At the r²SCAN level, orthorhombic As1 Bi3 Nb3 Ta1 in Pmm2 (+1.2% uniaxial strain along [010]) shows an average volume per atom of 21.7 Å³/atom.
At the r²SCAN level, monoclinic Ag2 Ga2 S1 Te3 in C2 (at 4.5 GPa) shows an average volume per atom of 25.7 Å³/atom.
At the rSCAN level, tetragonal aluminium phosphide in P4_2/mnm (+1% biaxial strain in the (100) plane) shows an average volume per atom of 21.6 Å³/atom.
At the HSE level, tetragonal Cd3 Hg2 Se5 in I-4m2 shows an average volume per atom of 29.2 Å³/atom.
According to r²SCAN, B1 cesium fluoride has an average volume per atom of 27.2 Å³/atom. When CsF (Fm-3m) is measured, the volume is 27.11 Å³/atom (diffraction).
At the BEEF-vdW level, CdSiP2 in I-42d shows an average volume per atom of 21.8 Å³/atom.
At the PET-OMat-S (machine-learned potential) level, orthorhombic Cd1 S2 Zn1 in Pmc2_1 shows an average volume per atom of 23.0 Å³/atom.
At the N12 level, orthorhombic Mg1 Se2 Te1 Zn2 in Imm2 shows an average volume per atom of 25.5 Å³/atom.
According to PET-OMat-S (machine-learned potential), rhombohedral Al4 As7 N1 Sb4 in R3m has an average volume per atom of 26.5 Å³/atom.
At the r²SCAN level, Mg2YZn4 in I4/mmm shows an average volume per atom of 18.2 Å³/atom.
At the r²SCAN level, scheelite lutetium orthovanadate (at 5 GPa) shows an average volume per atom of 11.0 Å³/atom. Experiment gives LuVO4 (I41/amd) at ambient pressure a volume of 12.80 Å³/atom (298 K, diffraction).
According to HSE, tetragonal Li3 Zn1 in I4/mmm has an average volume per atom of 16.8 Å³/atom.
At the GGA-PBEsol level, YTeO in Cmce shows an average volume per atom of 20.2 Å³/atom.
At the r²SCAN level, rhombohedral Al1 As1 Ga1 Sb1 in R3m shows an average volume per atom of 26.1 Å³/atom.
According to HISS, hexagonal Si1 Ta1 Ti1 in P-62m has an average volume per atom of 15.4 Å³/atom.
According to r²SCAN, tetragonal Pd1 V4 Zn1 in P4/mmm has an average volume per atom of 13.6 Å³/atom.
According to r2SCAN+rVV10, monoclinic Hg3 S2 Te1 in C2 has an average volume per atom of 26.6 Å³/atom.
At the GGA-PBEsol level, tetragonal Ag1 Cd1 Cu1 Se4 Si1 in I-4 (+2.4% uniaxial strain along [110]) shows an average volume per atom of 23.5 Å³/atom.
According to r²SCAN, monoclinic Ag2 S2 Se1 Si1 Te1 Zn1 in Cm has an average volume per atom of 23.7 Å³/atom.
According to SCAN+rVV10, fluorite-type cobalt disilicide (+1% biaxial strain in the (111) plane) has an average volume per atom of 12.5 Å³/atom. When unstrained CoSi2 (Fm-3m) is measured, the volume is 12.87 Å³/atom (diffraction).
According to HSE, orthorhombic Ca3 O1 Si1 in Imma has an average volume per atom of 20.8 Å³/atom. Experimentally, Ca3 O1 Si1 (Pnma) has a volume of 20.98 Å³/atom (diffraction).
At the HSE06+D3 level, GaBr2I in P-1 (at 8 GPa) shows an average volume per atom of 26.0 Å³/atom.
According to r²SCAN, rhombohedral Al5 As1 P1 Sb3 in R3m has an average volume per atom of 26.2 Å³/atom.
According to OFR2, orthorhombic As1 B1 Ga1 Sb1 in Pmm2 has an average volume per atom of 20.4 Å³/atom.
At the rev-vdW-DF2 level, rhombohedral Pd6 Se1 Te3 in R3 shows an average volume per atom of 20.8 Å³/atom.
According to SevenNet-0+D3(BJ) (machine-learned potential), orthorhombic As1 Ga4 P1 Sb2 in Pmm2 (+1.5% uniaxial strain along [010]) has an average volume per atom of 24.8 Å³/atom.
According to revTPSS, trigonal Ba2 Ca1 H6 in P-3m1 has an average volume per atom of 15.9 Å³/atom.
At the LDA level, RuZnGaAl in F-43m shows an average volume per atom of 13.4 Å³/atom.
At the SevenNet-0 (machine-learned potential) level, Sc2TiRuAl2 in I4mm (remark: doubtful: it relaxed to a cell whose proportions differ from the given one's by over 8%) shows an average volume per atom of 17.7 Å³/atom.
According to GGA-PBEsol, orthorhombic Al2 Ga1 N3 in Immm (+1.5% biaxial strain in the (010) plane) has an average volume per atom of 8.8 Å³/atom.
According to CAM-B3LYP, rhombohedral Al2 P2 Sr1 in R-3m has an average volume per atom of 22.9 Å³/atom.
According to mBEEF, hexagonal zirconium disilicide in P6/mmm has an average volume per atom of 16.2 Å³/atom. When ZrSi2 (Cmcm) is measured, the volume is 16.71 Å³/atom (diffraction).